Computed values

HSE12 run on Pt3Mg2In in P4/mmm finished: electronic density of states near the Fermi level (within about 0.4 eV) = 0.216 states/eV per atom
r²SCAN+rVV10 run on Ba2La4FeCo in R3m, no. 160, (2+2) SL finished: electronic density of states near the Fermi level (within about 0.4 eV) = 1.081 states/eV per atom
DFT (PBEsol) run on OsRuAl4 in P2_1/c, no. 14, (2+2) SL (remark: doubtful: differences from other cells or methods may come from unequal k-meshes, smearings or other settings) finished: electronic density of states near the Fermi level (within about 0.4 eV) = 0.384 states/eV per atom
v2-sregTM run on TaCoPtAl in Pmma, no. 51 (remark: doubtful: the average over energy may be far from the value at the Fermi level itself, and can even change the other way) finished: electronic density of states near the Fermi level (within about 0.4 eV) = 0.766 states/eV per atom
HSE12s+SOC run on Ir2CoNi in I-4m2 finished: electronic density of states near the Fermi level (within about 0.4 eV) = 0.586 states/eV per atom
WC run on FePdNi2 in P4/mmm, no. 123 finished: electronic density of states near the Fermi level (within about 0.4 eV) = 0.909 states/eV per atom, spin polarization near the Fermi level = -59.72 %, largest local magnetic moment (spin contribution) = 2.995 Bohr magnetons
DFT (LDA) run on TlInSn2Bi2 in Pm, 1 + 1 superlattice (remark: doubtful) finished: electronic density of states near the Fermi level (within about 0.4 eV) = 0.463 states/eV per atom
DFT (PBEsol) run on Fe4RbKSe4 in P4/mmm, 1 + 1 superlattice finished: electronic density of states near the Fermi level (within about 0.4 eV) = 0.651 states/eV per atom, spin polarization near the Fermi level = 16.91 %, largest local magnetic moment (spin contribution) = 2.711 Bohr magnetons
hybrid DFT (HSE06) run on FeCo2Ir2ZnGa2 in P4mm, no. 99, (1+1) SL finished: electronic density of states near the Fermi level (within about 0.4 eV) = 0.304 states/eV per atom, spin polarization near the Fermi level = -21.83 %, largest local magnetic moment (spin contribution) = 3.381 Bohr magnetons
DFT (PBEsol) run on body-centered cubic palladium finished: electronic density of states near the Fermi level (within about 0.4 eV) = 1.239 states/eV per atom
vdW-DF run on Sc2Rh4Ni2BC in P4/mmm, 1 + 1 superlattice (remark: doubtful: the average over energy may be far from the value at the Fermi level itself, and can even change the other way) finished: electronic density of states near the Fermi level (within about 0.4 eV) = 0.505 states/eV per atom
DFT (r2SCAN) run on VFe2Pt2 in C2/m, no. 12 (remark: doubtful) finished: electronic density of states near the Fermi level (within about 0.4 eV) = 0.721 states/eV per atom, spin polarization near the Fermi level = -32.45 %, largest local magnetic moment (spin contribution) = 3.003 Bohr magnetons
r²SCAN+rVV10 run on rhenium ditelluride in P6_3/mmc, no. 194 finished: electronic density of states near the Fermi level (within about 0.4 eV) = 0.677 states/eV per atom
PBEsol+SOC run on ZrNbC in P-3m1, no. 164, (2+2) SL finished: electronic density of states near the Fermi level (within about 0.4 eV) = 0.779 states/eV per atom
LDA (VWN) run on Co in Fm-3m finished: electronic density of states near the Fermi level (within about 0.4 eV) = 1.263 states/eV per atom, spin polarization near the Fermi level = -46.94 %, largest local magnetic moment (spin contribution) = 1.593 Bohr magnetons [experiment: Co (cubic close-packed (fcc), nanocrystalline, Fm-3m): ordered moment = 1.8 μB (film, 21.6 nm, for Co, 300 K, SQUID magnetometry)]
DFT (LDA) run on BaSrFeRuO6 in R-3m, 2 + 2 superlattice finished: electronic density of states near the Fermi level (within about 0.4 eV) = 0.597 states/eV per atom, spin polarization near the Fermi level = 37.65 %, largest local magnetic moment (spin contribution) = 3.600 Bohr magnetons
hybrid DFT (HSE06) run on Zr6Al2BC in Fm-3m, no. 225, (1+1) SL (remark: doubtful: the average over energy may be far from the value at the Fermi level itself, and can even change the other way) finished: electronic density of states near the Fermi level (within about 0.4 eV) = 0.373 states/eV per atom
DFT (LDA) run on ZrGaSn2 in I4/mmm, no. 139 finished: electronic density of states near the Fermi level (within about 0.4 eV) = 0.643 states/eV per atom
DFT (r2SCAN) run on Hf2NiCu3Al2 in P3m1, no. 156 finished: electronic density of states near the Fermi level (within about 0.4 eV) = 0.396 states/eV per atom
DFT (r2SCAN) run on NiAs-type titanium monoselenide finished: electronic density of states near the Fermi level (within about 0.4 eV) = 0.672 states/eV per atom
DFT (r2SCAN) run on NbMoWAl in P4/mmm, no. 123, (2+2) SL finished: electronic density of states near the Fermi level (within about 0.4 eV) = 0.758 states/eV per atom
hybrid DFT (HSE06) run on Hf3Zr3Ge2N in P-31m, no. 162, (2+2) SL finished: electronic density of states near the Fermi level (within about 0.4 eV) = 0.562 states/eV per atom
DFT (r2SCAN) run on L12 TmAl3 finished: electronic density of states near the Fermi level (within about 0.4 eV) = 1.199 states/eV per atom, spin polarization near the Fermi level = -76.17 %, largest local magnetic moment (spin contribution) = 1.548 Bohr magnetons
DFT (r2SCAN) run on Lu2NiIrAl4 in C2/m, 2 + 2 superlattice finished: electronic density of states near the Fermi level (within about 0.4 eV) = 0.453 states/eV per atom
HLE17 run on Mo3MnSn2C2 in P3m1 finished: electronic density of states near the Fermi level (within about 0.4 eV) = 0.723 states/eV per atom, spin polarization near the Fermi level = 5.78 %, largest local magnetic moment (spin contribution) = 3.199 Bohr magnetons
DFT (PBEsol) run on Mn6O in P-31m, no. 162 finished: electronic density of states near the Fermi level (within about 0.4 eV) = 1.154 states/eV per atom
MS2 run on Sc2Ni8ZnAu in P-4m2, 1 + 1 superlattice finished: electronic density of states near the Fermi level (within about 0.4 eV) = 0.712 states/eV per atom
DFT (PBEsol) run on La2AlFeO6 in R-3m, no. 166, (2+2) SL finished: electronic density of states near the Fermi level (within about 0.4 eV) = 0.264 states/eV per atom, spin polarization near the Fermi level = -63.03 %, largest local magnetic moment (spin contribution) = 2.564 Bohr magnetons
DFT (PBEsol) run on Ti6WIr5 in Cmmm, no. 65 finished: electronic density of states near the Fermi level (within about 0.4 eV) = 0.863 states/eV per atom
hybrid DFT (HSE06) run on BaPtSnGe2 in I4mm, no. 107 finished: electronic density of states near the Fermi level (within about 0.4 eV) = 0.308 states/eV per atom
hybrid DFT (HSE06) run on LiCu3 in I4/mmm, no. 139 finished: electronic density of states near the Fermi level (within about 0.4 eV) = 0.241 states/eV per atom
DFT (LDA) run on Pt2Ag5Au5 in Pmma, no. 51, (2+2) SL finished: electronic density of states near the Fermi level (within about 0.4 eV) = 0.383 states/eV per atom